Crystal; Space group; System; observed; Functional; Remark; Result
Al3As2Sb; Imm2; -; -; HISS; -; calculated band gap E_g 1.95 eV
magnesium gold nitride Mg3AuN; Pm-3m, cubic; -; -; DFT-HSE06; -; "ν_H 0.254; polycrystalline longitudinal sound velocity 5.099 km/s; polycrystalline transverse sound velocity 2.929 km/s; Debye characteristic temperature from elastic data 390.0 K"
iridium boride IrB; P63/mmc, hexagonal; -; -; AM05; -; density of states within about 0.2 eV of the Fermi energy 0.148 states/eV per atom
Sr-Rh-Zn compound SrRhZn; Imma, orthorhombic; -; -; DFT-PBEsol; without LO-TO splitting; highest phonon wavenumber at q = 0 (without LO–TO splitting) 193 1/cm
VGe2W3; P4/mmm, tetragonal; -; -; DFT-PBEsol; without LO-TO splitting; highest phonon wavenumber at q = 0 (without LO–TO splitting) 326 1/cm
Ba2LuFeO6; Fm-3m; -; -; LAK; not the ground state; enthalpy of formation -2.76 eV per atom
ferroelectric LiNbO3; R3c; +1% biaxial strain in the (0001) plane; unstrained LiNbO3 (R-3): highest zone-centre phonon = 738 cm⁻¹ (powder, Raman scattering); DFT-r2SCAN; without LO-TO splitting; highest phonon wavenumber at q = 0 (without LO–TO splitting) 885 1/cm
Hf-Zr-Cr-Mo compound HfZrCrMo3; R3m, rhombohedral; -; -; DFT-r2SCAN; -; atomic volume 17.3 Å³/atom
Co-Au compound CoAu3; R-3m, rhombohedral; -; -; DFT-r2SCAN; without LO-TO splitting; highest phonon wavenumber at q = 0 (without LO–TO splitting) 226 1/cm
V2Ni; Fmmm; -; -; DFT-HSE06; -; "polycrystalline transverse sound velocity 3.010 km/s; Debye characteristic temperature from elastic data 440.8 K"
YTaN2O; Pmc21, orthorhombic; at the lattice parameters of LaTaN2O; unstrained YTaN2O (alloy, Pnma): band gap = 2.1 eV (diffuse reflectance); AM05; -; calculated minimum direct energy gap 1.856 eV
CuAl; Pnma; on the lattice of AuAl; -; DFT-PBEsol; -; "mean NN distance 2.570 Å; average of the 10 shortest interatomic distances from the Cu site 2.798 Å"